Calculated properties

## PtBe2Al in Fm-3m, (211) slab
r²SCAN results
E_vac − E_F: 4.68 eV

## La3Sc2Ga3O12 garnet
r2SCANh, of the electrons alone, at long wavelengths results
optical anisotropy Δn: 0.000
refractive index n: 1.959

## AgAlSi2AsP3 in P1, (02-1) slab
r²SCAN results
remark: may be polar
surface energy γ: 0.82 J/m^2

## Ga2Se5 in Pnn2
r2SCAN+rVV10 results
atomic volume: 25.5 A^3/atom

## inverse perovskite Ti3InN
GGA-PBEsol results
net magnetic moment μ: 0.00 μ_B/atom

## ordered Mg0.5Cd0.5I2 in I-4
r²SCAN results
density: 4.12 g/cm³
formation energy with respect to competing phases: 26 meV atom⁻¹
cohesive energy per atom: 2.25 eV/atom

## KAg2SbS4 in I-42m, (001) surface
r²SCAN results
E_vac − E_VBM: 5.50 eV

## AgBiTi2O6 in R3
r²SCAN results
enthalpy of formation: -2.31 eV/atom

## MnPdPt2O6 in P1
r2SCAN+U results
net magnetic moment μ: 0.50 μ_B/atom

## AuCu3-type YSn3 in Pm-3m
r²SCAN results
r2SCAN electron-phonon resistivity at 300 K in the lowest-resistivity direction: 27.58 μΩ cm
maximum-to-minimum directional resistivity ratio from the r²SCAN functional: 1.00
phonon-limited resistivity at 77 K from the Ziman formula (r2SCAN): 6.29 μΩ cm
temperature coefficient of the phonon-limited resistivity at 300 K in r2SCAN: 0.339 % per K
Drude momentum relaxation time at T = 300 K calculated with r²SCAN: 3.0 fs
unscreened plasma frequency ω_p from the r²SCAN functional: 7.71 eV

## Zr3AlN in Cmcm
r2SCAN, from the optical spectrum results
intraband plasma energy ħω_p: 3.73 eV

## mullite-type Bi2Ga4O9
r²SCAN results
bulk modulus: 104 GPa
expt.: bulk modulus 102 GPa (synchrotron powder XRD in diamond anvil cell)

## MgPdCu3Bi in R3m
r²SCAN results
enthalpy of formation: -0.12 eV/atom

## Ag2BeSiS4 in I-42m
HSE results
atomic volume: 19.2 A^3/atom

## Ta3B4 in Immm, (101) slab
r²SCAN results
E_vac − E_F: 4.34 eV

## VB2O5 in Amm2
r2SCAN+U results
density: 3.06 g/cm³
formation energy with respect to competing phases: 86 meV atom⁻¹

## sulvanite-type Cu3NbTe4, (311) slab
r²SCAN results
remark: may be polar
surface energy γ: 0.54 J/m^2

## La2MnO4 in P42/ncm, element: O
harmonic phonons (r2SCAN+U, with PBEsol+U's Born charges) results
lowest optical phonon frequency at Γ from r2SCAN+U (negative if imaginary): 60 cm-1
ω_max(Γ) (r2SCAN+U, no LO-TO splitting): 642 cm-1
r2SCAN+U frequency of the lowest cell-doubling zone-boundary phonon (imaginary modes listed as negative): 25 cm-1
wavenumber of the largest imaginary mode at the r²SCAN+U level (written as negative, 0 if absent): 0 cm-1
highest lattice vibrational frequency from r2SCAN with a Hubbard U correction: 642 cm-1
average vibrational frequency from r2SCAN with a Hubbard U correction: 249 cm-1

## NdCd3P3 in P63/mmc
Meep, on r2SCAN with the gap of HSE06 results
wire-grid extinction ratio (ER) at λ = 193 nm: 17.7 dB
wire-grid transmittance T at λ = 193 nm: 32 %

## Ca2Y3In3Te8 in R-3m
HSE results
calculated smallest direct gap: 0.97 eV

## Ba2Os3Si5 in Ibam
Meep, on r2SCAN results
dense-line contrast of the mask: 97.5 %
mask's best-focus shift between two pitches: 5.5 nm

## Cs4BeBi2 in R-3m, (0001) slab
r2SCAN+rVV10 results
E_vac − E_VBM: 2.16 eV

## MgCd3Sb8 in C222, temperature: 300
r2SCAN+rVV10 results
lattice thermal conductivity along the most conductive direction at 300 K (BTE, r2SCAN): 1.90 W/m-K
κ_L (avg., isotopically pure, 300 K, r2SCAN-BTE): 1.46 W/m-K
4-phonon to total scattering rate ratio for heat-carrying modes (phonon BTE, r2SCAN, 300 K): 14.0 %
mean free path above which phonons carry half of the heat at 300 K (Boltzmann transport, r²SCAN): 55.2 nm
r2SCAN phonon thermal conductivity in the a direction at 300 K from Boltzmann transport theory: 1.15 W/m-K
lattice thermal cond. κ_latt ∥ b (T = 300 K, r2SCAN, Boltzmann eq.): 1.30 W/m-K

## Pd2Zn in I4/mmm
DFT-LDA results
atomic volume: 13.5 A^3/atom